ErMn2Si2 (I4/mmm): theory against experiment

Lattice constant c
- expt.: 10.42 Å (293 K, powder diffraction)
- calculated, PBEsol: 10.2 Å

Lattice constant a
- expt.: 3.905 Å (293 K, powder diffraction)
- calculated, PBEsol: 3.833 Å